Within PBE+D4, ZnSiN2 in R3m is found to have a theoretical smallest direct gap of 0.917 eV. As measured, unstrained Cs2SnCl6 (Fm-3m) has a volume of 30.97 Å³/atom (diffraction). Within AM05, vacancy-ordered double perovskite Cs2SnCl6 in Fm-3m (-0.75% biaxial strain in the (001) plane) is found to have a volume of 33.6 Å³/atom. GeInSbS4 in R3m was studied in rVV10, where its volume equals 23.5 Å³/atom. In2SbP in P-4m2 (fixed In2AsP cell) was studied in DFT-PBE, where its mean distance to the nearest neighbour equals 2.587 Å and its mean distance from the Sb site to its 4 nearest neighbours equals 2.726 Å. Within rVV10, HgBeS2 in P-6m2 (remark: without LO-TO splitting) is found to have a highest zone-center phonon frequency of 708 cm-1. Si4GeC3 in P-43m (-3% biaxial strain in the (001) plane) was studied in vdW-DF-cx, where its density of states within about 0.2 eV of the Fermi level equals 0.127 states/eV per atom. Li2SrSnS4 in I-42m was studied in DFT-PBEsol, where its hole mass (harmonic mean over directions) equals 0.776 m_e. geikielite (MgTiO3) in R-3 (-1% uniaxial strain along [11-20]) was studied in rigid-ion Morse (force field), where its energy relative to the unstrained cell equals 0.849 meV/atom and its uniaxial stress, positive in tension equals -2.554 GPa. SrSc2PbO6 in R32 was studied in GW (G0W0@PBE), where its theoretical band gap equals 0.81 eV. SiSn in Pm-3m was studied in PET-OMat-S (machine-learned potential), where its energy relative to the P3m1 structure equals 327.5 meV/atom. Within DFT-PBE, PbZnSeTe in Fmmm is found to have a density of states within about 0.2 eV of the Fermi level of 0.330 states/eV per atom. Within DFT-PBEsol, HfTi2Si2 in I4/mmm ((110) in-plane biaxial strain of -2.4%) is found to have a theoretical band gap of 0.00 eV.